Calculated properties

We ran DFT-LDA on CoFeNi in Imm2 (ε_[010] = +1.5%, uniaxial) (remark: doubtful) and found that its net magnetic moment μ is 1.4 μB/atom. Experimentally, unstrained Fe0.3333Co0.3333Ni0.3333 (alloy, Fm-3m) has a saturation moment per atom of 1.7 μB (5 K, SQUID magnetometry).